Calculated properties

compound & functional & volume [Å³/atom] & measured \\
\hline
MnP-type palladium monogermanide & MACE-MPA-0 (machine-learned potential) & 16.5 & volume = 15.75 Å³/atom (diffraction) \\